Computed values

[DFT (PBEsol)] A15 Zr₃Au: V/N = 20 Å3/atom [measured: volume = 20.64 Å³/atom (diffraction)]
[DFT-LDA] PdSn₄ in Ccce, orthorhombic (remark: doubtful): near-Fermi-level density of states (DOS, window half-width ≈ 0.2 eV) = 0.331 states/eV per atom
[DFT (PBEsol)] ZrMoN₂ in P6̄m2, hexagonal, (112̄0) slab, thickness t = 6.0 Å: E_vac − E_F = 3.7 eV
[DFT-LDA] C40 NbSi₂ in P6₂22, hexagonal: near-Fermi-level density of states (DOS, window half-width ≈ 0.2 eV) = 0.392 states/eV per atom